First-principles data

| Formula | Symmetry | Case | Functional | Calculated minimum direct band gap [eV] | lab value |
|---|---|---|---|---|---|
| portlandite (CaH2O2) | - | +1.5% biaxial strain in the (0001) plane | GW (G0W0@LDA) | 6.837 | - |
| ReO3-type AlF3 | - | - | GW (G0W0@PBE) | 13.34 | AlF3 (R-3c): band gap 11.0 eV (approximate value) |
| InGa5P6 | P3m1, no. 156 | +5.4% shear strain between [1-100] and [11-20] | PBE0@PBE | 2.131 | - |
| wurtzite AlN | - | +2.4% shear strain between [0001] and [11-20] | r²SCAN | 4.905 | unstrained AlN (wurtzite, P63mc): band gap 6.28 eV (300 K) |
| LaBiFe2O6 | R32, no. 155 | spins alternating (0001) planes | PBE | 0.755 | LaBiFe2O6 (orthorhombic perovskite, Pnma): band gap 2.17 eV (ceramic, UV-Vis-NIR diffuse reflectance) |
| KSbF6 | P4_2/mcm, no. 132 | at 2.5 GPa | HSE06@PBE | 7.597 | - |
| ordered Mg0.5Zn0.5O | P-4m2, no. 115 | -0.8% biaxial strain in the (110) plane | PBE+D3(BJ) | 1.954 | Mg0.5Zn0.5O (alloy, P63mc): band gap 4.5 eV (film) |
| HgCl2 | - | ultrathin sheet | LDA | 2.316 | - |
| Zr2GeSiO8 | Cmmm, no. 65 | - | PBE | 1.271 | - |
| HfZrGe2O8 | Amm2 | on the lattice of HfZrTi2O8 | r²SCAN | 1.284 | - |
| wurtzite CdSe | P6_3mc, no. 186 | -0.5% uniaxial strain along [0001] | HSE06@PBE | 1.321 | unstrained CdSe (α, P63mc): band gap 1.74 eV (298 K) |
| Ba4HgSnS6 | P-3m1, no. 164 | - | HSE06@PBE | 1.716 | - |
| SiGe | Cm | - | HSEsol | 0.921 | - |
| BaSrHfSnO6 | F-43m, no. 216 | - | PBE | 3.789 | - |
| Ga3AlP3As | Cm | +3% biaxial strain in the (001) plane | HSE06@PBE | 1.673 | - |
| Sr2ZrTiO6 | P4/mmm, no. 123 | - | HSEsol | 3.564 | - |